DFT results

cubic perovskite KGeI3
functional: PET-MAD-S 1.6 (machine-learned potential)
Hill shear modulus: 10.98 GPa
modulus of elasticity (Hill average): 27.54 GPa
elastic stiffness c11: 45.06 GPa
elastic stiffness c12: 5.42 GPa
elastic stiffness c44: 7.24 GPa
VRH Poisson's ratio: 0.254

NaSb [P21/c], -2.4% biaxial strain in the (100) plane
functional: r2SCAN
average volume per atom: 28.8 Å^3/atom
experimental value: unstrained NaSb (P21/c): volume = 29.80 Å³/atom (diffraction)

Ag1 W3 [P2/m], uniaxial [010] strain of -3%
functional: EAM (force field)
average volume per atom: 16.5 Å^3/atom

Cu1 I2 O2 Sr2, atomically thin sheet
functional: PBE
lattice parameter a: 4.061 angstrom
average nearest-neighbor distance: 2.586 angstrom
out-of-plane distance between the outermost atoms: 6.889 angstrom
minimum first-shell distance around I: 3.373 angstrom
d_max from I to its first coordination shell: 3.445 angstrom

Al1 Cu1 Sb2 Zn1 [Pmmm]
functional: PBE+D3(BJ)
softest optical mode frequency at q = 0 (negative if unstable): -108.2 1/cm

Ba2 O6 Pb1 Zr1 [Fm-3m], biaxially strained by +1% in the (111) plane
functional: PBEsol
strain energy: 2.146 meV atom⁻¹
⟨σ_∥⟩ (tension positive): 2.499 GPa

Fe3GaBi [R-3m]
functional: PET-OMat-S (machine-learned potential)
ΔE_f: 0.14 eV/atom

delta-TaN [Fm-3m]
functional: SCAN
average volume per atom: 10.5 Å^3/atom
experimental value: TaN (P6/mmm): volume = 11.28 Å³/atom (diffraction)